DFT results

compound  symmetry  functional  calculated VBM–CBM gap [eV]  expt.
CaSnN2  Pca21  r²SCAN+rVV10  1.44  CaSnN2 (R-3m): band gap 2.3 eV (UV-vis diffuse reflectance)